{"compound": "Be2CdZnTe4", "space_group": "P3m1, no. 156", "method": "HISS+SOC", "Debye temperature derived from elastic moduli [K]": 248.2}
{"compound": "LiZnPO4", "space_group": "I-4, no. 82", "method": "MACE-MPA-0 (machine-learned potential)", "elastic stiffness constant C44 [GPa]": 41.88, "polycrystalline Poisson's ratio ν (Hill average)": 0.295, "isotropic aggregate VP [km/s]": 5.659, "polycrystalline shear wave velocity [km/s]": 3.050, "Debye temperature derived from elastic moduli [K]": 437.4}
{"compound": "Zn5S2SeTe2", "space_group": "I-4m2, no. 119", "method": "HLE17", "effective mass of electrons [mₑ]": 0.18}
{"compound": "orthorhombic Ag3Sn", "method": "r²SCAN", "remark": "without LO-TO splitting", "highest optical phonon frequency at Γ [cm-1]": 151}
{"compound": "cubic CsYbCl3", "system": "uniaxial strain ε = +0.8% along [110]", "method": "SG4", "remark": "without LO-TO splitting", "highest optical phonon frequency at Γ [cm-1]": 232}
{"compound": "WAg8", "space_group": "I4/mmm", "method": "optB88-vdW", "remark": "doubtful: it includes the strain energy of another functional's geometry", "E_form [eV/atom]": 0.32}
{"compound": "Au2Al", "space_group": "Cmc21", "method": "WC", "DOS within ~0.2 eV of EF [states/eV per atom]": 0.268}
{"compound": "Cs2MgH4", "space_group": "I4/mmm", "system": "-1.6% uniaxial strain along [100]", "method": "SevenNet-l3i5+D3(BJ) (machine-learned potential)", "remark": "without LO-TO splitting", "highest optical phonon frequency at Γ [cm-1]": 1039}
{"compound": "Mg2Pb3S4Se", "space_group": "R3m", "method": "TASK", "harmonic mean of the directional hole effective masses [mₑ]": 0.928}
{"compound": "Bi4SOSe2Cl4", "space_group": "Cm", "system": "+4.5% uniaxial strain along [001]", "method": "DD-RSH-CAM", "theoretical electronic band gap [eV]": 2.43}
{"compound": "TiRhAs", "space_group": "P-62m, no. 189", "method": "PBEsol", "DOS within ~0.2 eV of EF [states/eV per atom]": 0.608, "GH [GPa]": 80.16, "VRH-averaged elastic modulus E [GPa]": 211.9, "elastic stiffness constant C11 [GPa]": 311.0, "elastic stiffness constant C12 [GPa]": 153.4, "elastic stiffness constant C13 [GPa]": 146.2}
{"compound": "AuGaTe2", "space_group": "I-42d", "method": "rSCAN", "remark": "doubtful: it includes the strain energy of another functional's geometry", "E_form [eV/atom]": -0.29}
{"compound": "cooperite (PtS)", "system": "(110) plane strained biaxially by -0.8%", "method": "r²SCAN", "cell volume per atom [Å³/atom]": 18.6, "lab value": "unstrained PtS (P42/mmc): volume = 18.36 Å³/atom (diffraction)"}
{"compound": "ordered Ga0.5Al0.5Sb", "space_group": "P21/m, no. 11", "method": "LDA", "E_form [eV/atom]": -0.02}
{"compound": "Cs2KRbAg2P2", "space_group": "Pm, no. 6", "method": "PBEsol", "cell volume per atom [Å³/atom]": 31.1}
{"compound": "Cu2AlGaSTe3", "space_group": "P1, no. 1", "method": "LDA", "cell volume per atom [Å³/atom]": 24.0}